Simulation summary

crystal & symmetry & experiment & method & energy of formation [eV per atom] \\
\hline
Co4FeTi & F-43m & - & r2SCAN meta-GGA & -0.13 \\
C6H8CuN10O2 & P2_1/c & - & r2SCAN+rVV10 & -0.12 \\
NaCuC2O6 & R-3 & - & r2SCAN meta-GGA & -1.37 \\
CoSeO3·H2O & P21/c & - & r2SCAN+U+rVV10 & -1.09 \\
PtHf & Pnma & PtHf (Cmcm): formation enthalpy -226 kJ/mol (experimental value quoted from Gachon et al.) & r2SCAN meta-GGA & -1.20 \\
ScCe2Rb2S6 & C2/m & - & r2SCAN+rVV10 & -2.05 \\
Zr4GaC2Bi & P-6m2 & - & r2SCAN meta-GGA & -0.79 \\
PuMgS2 & P-3m1 & - & r2SCAN meta-GGA & -1.89 \\
Rh2Y6S & P2_1/c & - & r2SCAN meta-GGA & -0.90 \\
AlTiY2N & P4/mmm & - & r2SCAN meta-GGA & -1.00 \\
Fe3MoZr2 & R-3m & - & r2SCAN meta-GGA & -0.12 \\
WPu3Na4N8 & C2/m & - & r2SCAN meta-GGA & -0.87 \\